- Na₂O₆SnW in R3̄, Mo_W, on 1 of 4 sublattice sites: mBJ calculated largest spacing between adjacent energy levels near the Fermi level 3.207 eV, calculated HOMO-LUMO gap 3.207 eV
- Al₃As₂P in Cc, neutral V_Al (site 2 of 3), pure-element reservoirs, 36-atom supercell: PBE (remark: doubtful: it includes the strain energy of another functional's geometry) formation energy E_f 4.14 eV
- Si-I(001) slab, 4.1 Å thick hydrogen-passivated film: r2SCAN z_max − z_min of the non-H nuclei in the slab 2.668 Å, d_min (non-H atoms only) 2.340 Å
- β-AlGaO₃ in C2/m: HSE06@PBE calculated largest spacing between adjacent energy levels near the Fermi level 4.764 eV, calculated HOMO-LUMO gap 4.764 eV [observed: AlGaO3 (alloy, R-3c): band gap = 6.45 eV (film, XPS energy-loss onset)]
- MoSi3C4 in P3m1, (11-20) surface, 6.2 Å film: r2SCAN+rVV10 E_vac − E_CBM 4.88 eV
- AlP in Imm2, neutral P_Al, biaxial ε∥ = +0.8% on (110), 32 atoms/cell: PBE+D3 calculated largest spacing between adjacent energy levels near the Fermi level 0.816 eV, calculated HOMO-LUMO gap 0.172 eV [observed: undoped AlP (F-43m): band gap = 2.5 eV (4 K, excitonic edge of the indirect gap)]
- KNaTe(001) slab in Pnma, 13.9 Å thick: r2SCAN average nearest-neighbor distance 3.190 Å, distance between the top and bottom atomic planes of the slab 12.49 Å, minimum distance between any two atoms 2.988 Å
- MoN₂Ti in P6̄m2: SevenNet-l3i5 (machine-learned potential) single-crystal elastic constant C44 56.46 GPa, Poisson's ratio νH in the Hill approximation 0.336, aggregate compressional wave velocity VP 7.625 km/s, speed of sound (shear waves, polycrystal) 3.793 km/s, Debye temperature derived from elastic moduli 584.1 K
- TeZn(101̄0) slab in P6₄22, 9.9 Å thick: PBEsol IP 4.83 eV [observed: TeZn (cubic): ionisation energy = 5.76 eV (298 K, photoelectric threshold)]
- AlAsGa₂InSb₃ in Cm: PBE volumetric mass density 4.989 g/cm^3, average nearest-neighbor distance 2.627 Å, cell length a 14.61 Å, lattice constant b 4.392 Å, length of lattice vector c 7.602 Å, angle between the a and c axes of the conventional cell 100.0 degrees
- tetragonal O₂Zr(100) slab, 9.1 Å thick: PBE IP 5.06 eV
- fcc Ir(001) slab, 3.8 Å thick: PBEsol average nearest-neighbor distance 2.576 Å, distance between the top and bottom atomic planes of the slab 1.723 Å, minimum distance between any two atoms 2.576 Å
- CoGe₃Pd₂Ti₃(010) slab in Amm2, 17.2 Å thick: r2SCAN work function φ 3.86 eV
- ordered Hf₀.₅Ti₀.₅O₂(110) slab in C2/m, 3.6 Å thick: PBE+U IP 7.43 eV
- B₄TaV in Immm: PET-OMAD-S (machine-learned potential) Debye temperature derived from elastic moduli 786.9 K
- Heusler LiAg2Sn in Fm-3m: PBE+rVV10L electronic density of states near the Fermi level (within about 0.4 eV) 0.246 states/eV per atom
- wurtzite MgTe: PBEsol cell length a 4.562 Å, length of lattice vector c 7.416 Å [observed: a = 4.529 Å (wurtzite)]
- MoRu in P6̄m2: PET-OMAD-S (machine-learned potential) atomic volume 14.3 Å3/atom
- ordered GeS₀.₅Se₀.₅ in Pmc2₁, 2D sheet, 2-layer-thick film: rVV10 cleavage energy 0.52 J/m^2
- Sb4SSe2Te3, neutral Te-on-Se antisite (6-fold site) in a sheet, 20-atom cell: PBEsol (remark: doubtful) IP 4.87 eV
- CdI2-type Cl₂Mg, 2D sheet, 2-layer-thick film: rVV10 IP 8.24 eV
- ordered Sn₀.₂₅Si₀.₇₅ in R3m, Al_Si (next to 4 Si), on 1 of 21 sublattice sites: PBE calculated largest spacing between adjacent energy levels near the Fermi level 0.245 eV, calculated HOMO-LUMO gap 0.000 eV
- HfNZr in Pmn2₁, Ta_Zr, on 1 of 8 sublattice sites: PET-MAD-S 1.6 (machine-learned potential) substitution energy 0.58 eV
- Cd₃SeTe₂(010) slab in Imm2, 6.7 Å thick: PBEsol specific surface energy 0.30 J/m^2
- FePt(101̄0) slab in R3̄m, 3.9 Å thick: PBE average nearest-neighbor distance 2.527 Å, distance between the top and bottom atomic planes of the slab 2.972 Å, minimum distance between any two atoms 2.363 Å
- Al₂Pt in I4/mcm: PBEsol (remark: doubtful: it includes the strain energy of another functional's geometry) formation energy -0.70 eV per atom [observed: Al2Pt (Fm-3m): formation enthalpy = -252 kJ/mol, or -0.8706 eV/atom (quoted from the de Boer and Pretorius compilations)]
- TaNb2C3 in P-3m1: PW91 electronic density of states near the Fermi level (within about 0.4 eV) 0.348 states/eV per atom
- Cd₄MgS₄Te(100) slab in I4̄m2, 6.4 Å thick: PBE specific surface energy 0.35 J/m^2
- ordered Hf₀.₅Ti₀.₅S₂ in P2/m: HSEsol calculated bandgap 0.74 eV
- alpha-O₂Pt in P6₃mc, 2D sheet, 2-layer-thick film: LDA E_vac − E_CBM 5.89 eV
- C₅Hf₂Ta₃ in R3̄m, N_C (site 2 of 3), with 6.67% nitrogen: r2SCAN+SOC electronic density of states near the Fermi level (within about 0.4 eV) 0.239 states/eV per atom
- S₂SeTe₂Zn₅(010) slab in Imm2, 6.2 Å thick: PBE IP 5.11 eV